DFT results

rev-vdW-DF2 gives tetragonal VNbO₅ (space group P4/nmm) (ε_[100] = +0.75%, uniaxial) a volume of 13.4 Å³ per atom.
PBEsol predicts that Ta7Ag6 (space group R-3m) has a volume of 17.2 Å³ per atom.
PBEsol predicts that tetragonal W₂RuCu (space group P4/mmm) has a volume of 14.0 Å³ per atom.
r2SCAN gives tetragonal Sr₂PtAuGa₁₂ (space group I4/mmm) (+1% (100) biaxial strain) a volume of 19.9 Å³ per atom.
PBEsol gives tetragonal Cs₂RbFeF₆ (space group I4/m) (opposite spins on successive (110) layers) a volume of 19.3 Å³ per atom.
PBEsol predicts that YHf4Fe5 (space group P4/mmm) has a volume of 15.3 Å³ per atom.
SG4 gives monoclinic Y₂Ag₆Al (space group C2/m) a volume of 19.6 Å³ per atom.
In experiments on unstrained AuAl2 (Fm-3m), the volume is 18.00 Å³/atom (diffraction). BEEF-vdW gives purple plague (AuAl₂) (space group Fm-3m) (+2% (111) biaxial strain) a volume of 19.2 Å³ per atom.
r2SCAN+D3(BJ) gives monoclinic CdClI (space group P2₁/m) (ε_[001] = +1.2%, uniaxial) a volume of 31.7 Å³ per atom.
r2SCAN gives monoclinic Cd₂HgMgTe₄ (space group Cm) a volume of 34.9 Å³ per atom.
r2SCAN gives monoclinic K₂CP₂ (space group C2/m) a volume of 29.1 Å³ per atom.
PBEsol gives tetragonal Pb₃MgS₄ (space group P4/mmm) (+2% (001) biaxial strain) a volume of 24.9 Å³ per atom.
vdW-DF3-opt1 gives monoclinic Bi₂InS₄Cl (space group C2/m) a volume of 22.9 Å³ per atom.
PBEsol predicts that tetragonal ordered Si₀.₁₂₅Ge₀.₈₇₅ (space group P-4m2) (ε_[001] = -1.5%, uniaxial) has a volume of 22.4 Å³ per atom.
rVV10 gives Mo2W2S5Te3 (space group P3m1) a volume of 21.2 Å³ per atom.
PBE+U gives triclinic Na₃V₂MnO₆ (space group P-1) a volume of 11.1 Å³ per atom.